DFT results

Task: estimate the DFT (r2SCAN) result for YNbO4 in Cmc21.
Answer: calculated smallest direct gap 3.682 eV
In experiments on YNbO4 (C2/c), the band gap is 4.1 eV.

Q: What does DFT (PBEsol) give for BeCdGe2As4 in I-4 (+2% uniaxial strain along [001])?
A: The calculated smallest direct gap is 0.249 eV.

Task: estimate the optB88-vdW result for monoclinic CdAlSiN$_3$ in P2$_1$, no. 4.
Answer: calculated smallest direct gap 2.984 eV

Q: What does DD-RSH-CAM give for monoclinic Pb$_2$O$_3$ in P2$_1$/c, no. 14 (under uniaxial strain of +2% in the [100] direction)?
A: The calculated smallest direct gap is 2.597 eV.

Task: estimate the HISS result for orthorhombic CdPtSn$_2$O$_6$ in Cmmm, no. 65 (under 3 GPa) (remark: doubtful).
Answer: calculated smallest direct gap 2.687 eV

Q: What does M05-2X give for monoclinic SrBiBO$_4$ in C2/m, no. 12 (with the lattice vectors of BaBiBO$_4$)?
A: The calculated smallest direct gap is 7.493 eV.

Task: estimate the PBE0 result for orthorhombic MgTa$_2$O$_6$ in Imm2, no. 44.
Answer: calculated smallest direct gap 5.392 eV
Measurements on MgTa2O6 (P42/mnm) find an optical gap of 4.28 eV (at an unstated temperature, from the absorption edge in transmission, on a single crystal).

Q: What does GW (G₀W₀@HSE06) give for Ba3SiO5 in P-43m?
A: The calculated smallest direct gap is 4.912 eV.

Q: What does hybrid DFT (HSE06) give for triclinic P$_4$SeS in P$\bar{1}$, no. 2?
A: The calculated smallest direct gap is 1.156 eV.

Task: estimate the hybrid DFT (HSE06) result for orthorhombic BeHF in I2$_1$2$_1$2$_1$, no. 24 (biaxially strained by -3% in the (100) plane, cell otherwise fixed).
Answer: calculated smallest direct gap 8.156 eV

Q: What does MS2 give for rhombohedral PbZnS$_2$ in R$\bar{3}$m, no. 166?
A: The calculated smallest direct gap is 1.134 eV.

Q: What does GW (G₀W₀@PBE) give for LiBeP in P4/nmm?
A: The calculated smallest direct gap is 2.413 eV.

Q: What does hybrid DFT (HSE06) give for cubic Ca$_6$SnO$_8$ in Fm$\bar{3}$m, no. 225 (under 1.5 GPa)?
A: The calculated smallest direct gap is 4.968 eV.

Task: estimate the DFT (r2SCAN) result for RbScSe2 in P-3m1.
Answer: calculated smallest direct gap 2.101 eV

Q: What does hybrid DFT (HSE06) give for cubic LiCa$_4$Ga$_3$N$_6$ in Im$\bar{3}$m, no. 229?
A: The calculated smallest direct gap is 2.152 eV, the hole mass (harmonic mean over directions) is 0.742 m_e, the shear modulus (Hill average) is 35.07 GPa, the Young's modulus (Hill average) is 89.48 GPa, the elastic constant C11 is 121.9 GPa and the elastic constant C12 is 38.74 GPa.

Q: What does rMGGAC give for RbCsS in P4/nmm?
A: The calculated smallest direct gap is 3.008 eV.